NiRhRu4 (space group No. 156), under an applied pressure of 2.5 GPa
functional: BEEF-vdW
V/N: 13 Å³/atom

Br2Cl2CsLu (space group No. 160)
functional: DFT (r2SCAN)
V/N: 34 Å³/atom

AgLa4S7 (space group No. 12)
functional: SevenNet-0 (machine-learned potential)
V/N: 25 Å³/atom

F6LiNaZr (space group No. 149)
functional: DFT (r2SCAN)
V/N: 12 Å³/atom

CdO (space group No. 225), under uniaxial strain of +2.25% in the [001] direction
functional: DFT-PBEsol
V/N: 13 Å³/atom
experiment: unstrained CdO (Fm-3m): volume 12.94 Å³/atom (diffraction)

As2NiPdY2 (space group No. 26), under uniaxial strain of +1.6% in the [010] direction
functional: PET-OMAD-S (machine-learned potential)
V/N: 19 Å³/atom

Cs2I5In (space group No. 123)
functional: DFT-PBEsol
V/N: 49 Å³/atom

hexagonal LiO (space group P63/mmc), started as P63/mmc
functional: DFT (LDA)
V/N: 8 Å³/atom
experiment: volume 8.37 Å³/atom (diffraction)

VMo2PtTe8 (space group P2/m)
functional: rev-vdW-DF2
V/N: 26 Å³/atom

C3Mo2V2 (space group No. 160), under an applied pressure of 4 GPa
functional: DFT-PBEsol
V/N: 10 Å³/atom

Mo4Nb2Ru3 (space group No. 164)
functional: MACE-MPA-0 (machine-learned potential)
V/N: 16 Å³/atom

C22Cl14 (space group No. 12)
functional: r2SCAN+rVV10
V/N: 17 Å³/atom

PbPt2Si2 (space group No. 194)
functional: r2SCAN+SOC
V/N: 18 Å³/atom

NiCo4 (space group I4/mmm)
functional: DFT (r2SCAN)
V/N: 11 Å³/atom

Co4CuPt5 (space group No. 123)
functional: EAM (force field)
V/N: 13 Å³/atom

BrF3O2Ru2 (space group No. 5)
functional: r2SCAN+rVV10
V/N: 15 Å³/atom

In4Mn2Sc (space group No. 139)
functional: r2SCAN+rVV10
V/N: 20 Å³/atom

CuAgHgSnTe4 (space group I-4)
functional: BEEF-vdW
V/N: 34 Å³/atom

BiClSe (space group No. 11)
functional: SevenNet-0+D3(BJ) (machine-learned potential)
remark: doubtful: it relaxed to a cell whose proportions differ from the given one's by over 8%
V/N: 29 Å³/atom

O7PbTi3 (space group No. 11), under uniaxial strain of +1.5% in the [010] direction
functional: GFN1-xTB (tight binding)
V/N: 11 Å³/atom

L12 Fe3Ga (space group No. 221), under uniaxial strain of -1.5% in the [111] direction
functional: optPBE-vdW
V/N: 12 Å³/atom
experiment: unstrained Fe3Ga (Pm-3m): volume 12.45 Å³/atom (diffraction)

Sc5Sb (space group Cmmm), at 2 GPa
functional: CHGNet 0.3.0 (machine-learned potential)
V/N: 23 Å³/atom

rhombohedral graphite (C) (space group No. 166), under uniaxial strain of +2.4% in the [1-100] direction
functional: DFT (LDA)
V/N: 9 Å³/atom
experiment: unstrained C (R-3m): volume 8.74 Å³/atom (diffraction)

BaGa2Te4 (space group Cccm)
functional: AM05
V/N: 35 Å³/atom